Simulation summary

crystal, space group, case, theory, remark, result, experiment
cubic perovskite lanthanum aluminate, -, under +2.25% shear between [001] and [110], WC, -, electron effective mass 0.52 electron masses, -
W3Mo5, Cmm2, +2.4% uniaxial strain parallel to [100], r2SCAN, -, lattice constant a 3.236 Å; lattice constant b 4.449 Å; lattice constant c 17.76 Å; density 13.40 g/cm³; mean distance to the nearest neighbour 2.745 Å; shortest distance from W to its first shell of neighbours 2.747 Å, -
hexagonal Pd2Ge, P-62m, +3% biaxial strain in the (10-10) plane, WC, -, density of states within about 0.2 eV of the Fermi level 0.244 states/eV per atom, -
InGaSe3, P63/mmc, -, PBE, -, lowest optical phonon at the zone centre (negative if imaginary) -117.5 cm⁻¹, -
RuNiPt2, P4/mmm, -, LDA, doubtful: it includes the strain energy of another functional's geometry, formation energy 0.07 eV per atom, -
InGa2P3, R3, -, mBJ, -, electron effective mass 0.20 electron masses, -
L12 Cu3Au, Pm-3m, -, revPBE, doubtful, mean Fermi velocity 8.602 10⁵ m/s, -
AgInSeS, I212121, +2% biaxial strain parallel to (010), PBE, -, longest distance from S to its first shell of neighbours 2.571 Å; strain normal to the (010) plane -2.769 %, -
Ga5Al3Se8, P3m1, +3.38% shear strain between [1-100] and [0001], PBE+D3(BJ), -, energy relative to the unstrained cell 0.809 meV/atom; shear stress 0.318 GPa, -
Os, P63/mmc, +0.75% biaxial strain in the (0001) plane, r2SCAN, -, "density of states within about 0.2 eV of the Fermi level 0.558 states/eV per atom; mean Fermi velocity 8.130 10⁵ m/s; energy relative to the unstrained cell 4.313 meV/atom; mean in-plane stress, positive in tension 6.448 GPa", -
Ga5AlN3Sb3, Pm, -, PBE, -, lattice constant a 7.838 Å; lattice constant b 3.262 Å; lattice constant c 10.80 Å; density 4.747 g/cm³; mean distance to the nearest neighbour 2.177 Å; β of the conventional cell 97.37 °, -
2H-tungsten diselenide, P63/mmc, -, optB88-vdW, -, volume 21.4 Å³ per atom, volume 20.15 Å³/atom (diffraction)
wurtzite AlN, P63mc, +0.8% biaxial strain in the (10-10) plane, GLLB-SC, -, computed band gap 6.72 eV, unstrained AlN (P63mc): band gap 6.19 eV (7 K)
Ni, Fm-3m, -, PBE, -, magnetic moment 0.65 μB per atom, saturation moment per atom 0.606 μB (at absolute zero)
TaNbP2, P3m1, -, PET-OMat-S (machine-learned potential), -, lowest optical phonon at the zone centre (negative if imaginary) -70.07 cm⁻¹, -
RbVFeF7, Cmcm, -, PBE+U, -, volume 14.2 Å³ per atom, -
NaHgP, P4/nmm, -, MACE-MPA-0 (machine-learned potential), -, lowest optical phonon at the zone centre (negative if imaginary) 14.40 cm⁻¹, -
InGa2Al2As5, R3m, -, PBEsol, -, electron effective mass 0.04 electron masses, -
MgZnSi2O6, C2/c, -, r2SCAN, -, shortest distance from Zn to its first shell of neighbours 1.936 Å; longest distance from Zn to its first shell of neighbours 2.038 Å, -
Pd2Ni2GeSi3, Pm, -, PBEsol, -, density of states within about 0.2 eV of the Fermi level 0.283 states/eV per atom, -
fcc platinum, -, at p = 5 GPa, r2SCAN, -, lattice constant a 3.921 Å; density 21.50 g/cm³; mean distance to the nearest neighbour 2.772 Å; shortest distance from Pt to its first shell of neighbours 2.772 Å; longest distance from Pt to its first shell of neighbours 2.772 Å; change in volume -1.732 %, "Pt (Fm-3m) at ambient pressure: a = 3.924 Å (291 K, X-ray diffraction), density 21.4 g/cm³ (at STP)"
Ta3Nb3V2N8, P3m1, -1% uniaxial strain parallel to [11-20], MACE-MPA-0 (machine-learned potential), -, volume 10.4 Å³ per atom, -
monoclinic nickel tungstate, -, +1.2% uniaxial strain parallel to [100], PBE, -, lattice constant a 4.670 Å; lattice constant b 5.687 Å; lattice constant c 4.952 Å; density 7.740 g/cm³; mean distance to the nearest neighbour 1.899 Å; shortest distance from Ni to its first shell of neighbours 2.049 Å, "NiWO4 (monoclinic wolframite, P2/c): a = 4.599, c = 4.907 Å (diffraction, on the paper's own axes)"
Y4As2Se3, P-6m2, -, LDA, -, volume 26.0 Å³ per atom, -
divanadium hydride (V2H), C222, "(100) plane strained biaxially by -2.4%, remaining dimensions unchanged", r2SCAN, -, mean distance to the nearest neighbour 1.742 Å; shortest distance from V to its first shell of neighbours 1.742 Å; longest distance from V to its first shell of neighbours 1.742 Å, -
Zn6Sb3As, R-3m, -, PBEsol, -, volume 23.1 Å³ per atom, -
SnSiO4, P2, -, PBEsol, -, volume 14.8 Å³ per atom, -
MgAu3, Pm-3m, -, AM05, -, density of states within about 0.2 eV of the Fermi level 0.298 states/eV per atom, -
Al2Cu, I4/mmm, -1% uniaxial strain parallel to [100], PBEsol, doubtful, energy relative to the unstrained cell 0.596 meV/atom, -
2H-tin disulfide, P-3m1, -, MACE-MPA-0+D3(BJ) (machine-learned potential), -, shear modulus (Hill average) 25.99 GPa; Young's modulus (Hill average) 64.70 GPa; elastic constant C11 141.6 GPa; elastic constant C12 47.93 GPa; elastic constant C13 12.91 GPa; elastic constant C33 38.41 GPa, "C33 39 GPa (2H (also labelled 1T), trigonal berndtite, single crystal, 295 K, rho*v_L^2 from time-domain Brillouin scattering velocity)"
MgCdZn2O4, P1, -, r2SCAN, -, hole mass (harmonic mean over directions) 0.782 m_e; energy relative to the Amm2 order -6.237 meV/atom, -
HfTiGe2, Pmma, +2% biaxial strain parallel to (001), PET-OMAD-S (machine-learned potential), -, volume 17.2 Å³ per atom, -